With Stillinger-Weber (force field), we obtain for HgCd₂S₂Se (space group Imm2, #44) (remark: without LO-TO splitting) a highest zone-center phonon frequency of 368 cm-1.
Calculations on NiCrBaAs₂ (space group I4̄m2, #119) with r2SCAN meta-GGA (remark: doubtful; without LO-TO splitting) yield a highest zone-center phonon frequency of 284 cm-1.
With r2SCAN meta-GGA, we obtain for ordered InSe₀.₅S₀.₅ (space group Pmn2₁, #31) (remark: without LO-TO splitting) a highest zone-center phonon frequency of 314 cm-1.
With r2SCAN meta-GGA, we obtain for NaZnSeH (space group R-3m) (+1.5% biaxial strain in the (11-20) plane) (remark: without LO-TO splitting) a highest zone-center phonon frequency of 1654 cm-1.
Calculations on In₂CdSr₃ (space group P4/mmm, #123) with PET-OMat-S (machine-learned potential) (remark: without LO-TO splitting) yield a highest zone-center phonon frequency of 105 cm-1.
With MACE-MPA-0 (machine-learned potential), we obtain for Cs2ZnF5 (space group P4/mmm) (-2% biaxial strain in the (001) plane) (remark: without LO-TO splitting) a highest zone-center phonon frequency of 454 cm-1.
Calculations on SnSSe (space group I2₁2₁2₁, #24) with DFT (PBEsol) (remark: without LO-TO splitting) yield a highest zone-center phonon frequency of 326 cm-1.
With r²SCAN+D3(BJ), we obtain for 4H-ZnS (space group P63mc) (+6.75% shear strain between [1-100] and [11-20]) (remark: without LO-TO splitting) a highest zone-center phonon frequency of 347 cm-1. Measurements on unstrained ZnS (F-43m) find a highest zone-centre phonon of 277 cm⁻¹ (Raman scattering at room temperature).
Calculations on beta-cristobalite silicon(IV) oxide (space group I4̄2d, #122) ((110) in-plane biaxial strain of +3%) with HSE06 hybrid DFT (remark: without LO-TO splitting) yield a highest zone-center phonon frequency of 1167 cm-1. When unstrained SiO2 (rutile (stishovite), P42/mnm) is measured, the highest zone-centre phonon is 967 cm⁻¹ (Raman scattering).
With r2SCAN meta-GGA, we obtain for AlGa₂BN₄ (space group P4̄2m, #111) (remark: without LO-TO splitting) a highest zone-center phonon frequency of 767 cm-1.
With EAM (force field), we obtain for Cu₅Ta (space group P6̄2m, #189) (remark: without LO-TO splitting) a highest zone-center phonon frequency of 270 cm-1.
With PET-OMat-S (machine-learned potential), we obtain for TiPdGe (space group F-43m) (remark: without LO-TO splitting) a highest zone-center phonon frequency of 244 cm-1.
Calculations on ordered Mg₀.₅Cd₀.₅SiP₂ (space group I4̄, #82) with PET-OMAD-S (machine-learned potential) (remark: without LO-TO splitting) yield a highest zone-center phonon frequency of 475 cm-1.
Calculations on Y2S2BrI (space group Pmm2) (on the lattice of Sc2S2BrI) with HSE06+D3(BJ) (remark: without LO-TO splitting) yield a highest zone-center phonon frequency of 417 cm-1.
With HSE06 hybrid DFT, we obtain for CuRh₂Ge (space group P4/mmm, #123) (remark: without LO-TO splitting) a highest zone-center phonon frequency of 273 cm-1.
With r2SCAN meta-GGA, we obtain for Zr₂As (space group I4/mmm, #139) (remark: without LO-TO splitting) a highest zone-center phonon frequency of 280 cm-1.
With PET-MAD-S 1.6 (machine-learned potential), we obtain for ZrSn2O6 (space group P-31m) (remark: without LO-TO splitting) a highest zone-center phonon frequency of 721 cm-1.
With r2SCAN meta-GGA, we obtain for zinc-blende gallium(III) antimonide (space group F4̄3m, #216) ((111) in-plane biaxial strain of +0.8%) (remark: without LO-TO splitting) a highest zone-center phonon frequency of 222 cm-1. In experiments on unstrained GaSb (zinc blende, F-43m), the highest zone-centre phonon is 225.6 cm⁻¹ (Raman scattering).
Calculations on InPbI2Br (space group Cm) with DFT (PBEsol) (remark: without LO-TO splitting) yield a highest zone-center phonon frequency of 130 cm-1.
Calculations on Rh2Ni2Mg3In (space group Fmmm) (-3% biaxial strain in the (100) plane) with r2SCAN meta-GGA (remark: without LO-TO splitting) yield a highest zone-center phonon frequency of 366 cm-1.
With HSE06 hybrid DFT, we obtain for Sn₂ZnY (space group P4/nmm, #129) ((001) in-plane biaxial strain of +1%) (remark: without LO-TO splitting) a highest zone-center phonon frequency of 177 cm-1.
With PET-OMAD-S (machine-learned potential), we obtain for B11 AuTi (remark: without LO-TO splitting) a highest zone-center phonon frequency of 281 cm-1.
Calculations on trirutile magnesium ditantalate ((001) in-plane biaxial strain of -3%) with r2SCAN meta-GGA (remark: without LO-TO splitting) yield a highest zone-center phonon frequency of 935 cm-1.
With BLYP, we obtain for wurtzite MgTe (space group P63mc) (remark: without LO-TO splitting) a highest zone-center phonon frequency of 244 cm-1.